Formula	Space group	System	Method	Remark	Result	expt.
orthorhombic Pt3NiCuAl7	Amm2	neutral V_Al (site 4 of 5), 24-atom cell	HSE06	-	density of states within about 0.4 eV of the Fermi energy 0.331 states/eV per atom	-
monoclinic SrAl4O7	C2/c	Zr_Al (site 1 of 2), 1 in 8	r2SCAN+rVV10	-	energy of substitution 1.44 eV	-
monoclinic ordered Sn0.6Ge0.3Si0.1	Cm	neutral V_Sn (site 2 of 6), 30-atom cell, from the pure elements	PBEsol	-	formation energy 1.11 eV	-
cubic Y2Ir2O7	Fd-3m	Se_O (next to 2 Ir), 1 in 28	HSE06	doubtful: the run may have ended in a false, metastable or unconverged electronic or spin state	density of states within about 0.4 eV of the Fermi energy 0.212 states/eV per atom	-
orthorhombic Ba2Pt3PdGa4	C222	Sn_Ga (site 3 of 3), 1 in 12	PBEsol	-	unit-cell parameter a 6.261 angstrom; unit cell dimension b 6.497 angstrom; unit cell dimension c 10.21 angstrom; average distance from the dopant site to its 5 nearest neighbors 2.711 angstrom; relative variation of the volume per atom 1.519 %	-
Ni5Al3	Pbam	(100) surface, 7.4 Å film	BLYP	-	density of states within about 0.2 eV of the Fermi energy 0.572 states/eV per atom	-
(110)-oriented monoclinic MnNi3Ga surface	C2/c	7.8 Å film	SOGGA	-	density of states within about 0.2 eV of the Fermi energy 0.882 states/eV per atom; near-E_F spin polarization -8.12 %; maximum site-projected spin moment 3.523 μB	-
orthorhombic ScPd4ZnInGa	Immm	-	MACE-MPA-0 (machine-learned potential)	doubtful: it relaxed to a cell whose proportions differ from the given one's by over 8%	transverse sound velocity v_t of the polycrystalline aggregate 1.711 km s⁻¹; elastic Debye temperature θ_D 227.2 K	-
Sr2AuGe3	Fmmm	Pb substituting for Ge (site 2 of 2), 1 in 12	HSE06	-	energy of substitution 0.78 eV	-
(010)-oriented monoclinic MoIr5 surface	C2/m	5.8 Å film	r2SCAN	-	density of states within about 0.2 eV of the Fermi energy 1.116 states/eV per atom	-
tetragonal Ge	P4_32_12	Co_Ge (site 1 of 2), 1 in 48	PBEsol	-	energy of substitution 1.62 eV	-
Ba2Sr2N2FBr	P2/m	-	r2SCAN	-	E_form -1.77 eV atom⁻¹	-
HfAgZn	-	(10-10) film, about 13 Å thick (on the ordered crystal's own axes), with Cd for the outermost Ag	PBEsol	-	work function 4.34 eV	-
orthorhombic Ir2AuZn3	Cmmm	neutral V_Ir, 24-atom cell, from the pure elements	r2SCAN+SOC	doubtful: it includes the strain energy of another functional's geometry	formation energy 0.58 eV	-
monoclinic Bi2Se2Te	Cm	-	r2SCAN+D3(BJ)	-	V/N 30.9 Å³/atom	Bi2Se2Te (R-3m): volume = 29.43 Å³/atom (diffraction)
tetragonal Fe3Pt2Ni7	P4/mmm	Mn_Ni (next to 4 Fe and 8 Ni), 1 in 28	r2SCAN	-	unit-cell parameter a 3.639 angstrom; unit cell dimension c 10.76 angstrom; average distance from the dopant site to its 12 nearest neighbors 2.548 angstrom; relative variation of the volume per atom 0.645 %	-